First-principles data

Al3 Co1 Hf3 Pd1 Pt1 (space group P-6, no. 174)
functional: LDA
remark: doubtful: it includes the strain energy of another functional's geometry
formation enthalpy: -0.8 eV per atom

cubic perovskite BaFeO3, +2.4% uniaxial strain along [111]
functional: r²SCAN
lattice parameter a: 3.961 Å
density: 6.447 g/cm3
average distance from each atom to its closest neighbor: 2.139 Å
distance from iron to the closest atom in its first coordination shell: 1.981 Å
longest Fe bond length in the first coordination shell: 1.981 Å
mean lateral strain ε_lat: -0.453 %
lab value: unstrained BaFeO3 (cubic perovskite, Pm-3m): a = 3.97 Å (powder); unstrained BaFeO3 (perovskite type): density 6.303 g/cm³ (X-ray cell volume)

Cd3 Mg1 S2 Se2 (space group R3m, no. 160)
functional: r²SCAN
remark: without LO-TO splitting
maximum zone-center phonon frequency (no LO-TO splitting): 321 cm⁻¹

MgZn2O3 (magnesium zinc oxide) (space group P3m1, no. 156)
functional: GW (G0W0@HSE06)
calculated energy band gap: 3.7 eV
lab value: MgZn2O3 (alloy, P63mc): band gap 3.99 eV (film, optical transmission)

Ge2 La4 S1 Se1 (space group Imma, no. 74), Imma order with 46% unlike pairs
functional: GGA-PBEsol
calculated energy band gap: 0.0 eV

Ti2Co4ZnAl intermetallic (space group P4/mmm, no. 123)
functional: r²SCAN
mean atomic volume: 12 Å³ per atom

Zn5Ir6Al intermetallic (space group Immm, no. 71), +2% uniaxial strain along [100], other dimensions held
functional: r²SCAN+D3(BJ)-ATM
N(E) within ~0.4 eV of E_F: 0.665 states/eV per atom
elastic strain energy: 6.402 meV atom⁻¹
uniaxial tensile stress (negative in compression): 7.460 GPa

LaY4In5 intermetallic (space group P4/mmm, no. 123)
functional: r²SCAN
N(E) within ~0.2 eV of E_F: 0.484 states/eV per atom